DFT results

When Na3Bi (bilayer (two triple layers), (001) oriented, P63/mmc) is measured, the band gap is 0.41 eV (few layers, film, 2 layers, 5 K, scanning tunnelling spectroscopy). According to rev-vdW-DF2, cubic Na3Bi (110) (10.7 Å film) has a calculated band gap of 0.00 eV.
According to PBE, orthorhombic Ge3Si3N8 (space group Imm2, orthorhombic) has a calculated band gap of 2.10 eV.
Measurements on AlP (F-43m) find a band gap of 2.42 eV (298 K). At the GW (G0W0@PBE) level, zinc-blende AlP (space group F-43m) shows a calculated band gap of 2.24 eV.
At the PBE level, the (010) surface of Ba3Cd2Sb4 (space group C2/m) (7.4 Å film) shows a calculated band gap of 0.00 eV.
At the PBEsol level, CsRbK2Se6 (space group Cm) shows a calculated band gap of 0.68 eV.
According to PBE, a thin (11-20)-oriented layer of Sc2Al (about 7 Å thick, with Zr for the outermost Sc) has a calculated band gap of 0.00 eV.
When SnSe (Pnma) is measured, the band gap is 0.9 eV (orthorhombic GeS type). At the LDA level, α-SnSe (space group Pnma, orthorhombic) shows a calculated band gap of 0.48 eV.
According to PBE0@PBE, orthorhombic GeSiO4 (100) (space group Cmmm, orthorhombic) (12.3 Å film) has a calculated band gap of 5.70 eV.
As measured, MgO (Fm-3m) has a band gap of 7.8 eV (rock-salt, approximate). At the HSE06@PBE level, B1 MgO shows a calculated band gap of 6.52 eV.
As measured, GaP (P63mc) has a band gap of 2.19 eV (nanostructure, film, 10 K, photoluminescence excitation). At the HSE06@PBE level, the (11-20) surface of wurtzite GaP (space group P63mc) (3.8 Å film) shows a calculated band gap of 2.73 eV.
At the r2SCAN level, monoclinic PtNi2 (space group P21/m, monoclinic) shows a calculated band gap of 0.00 eV.
At the PBE+D3(BJ) level, tetragonal MgCd2ZnTe4 (space group I-4, tetragonal) shows a calculated band gap of 1.33 eV.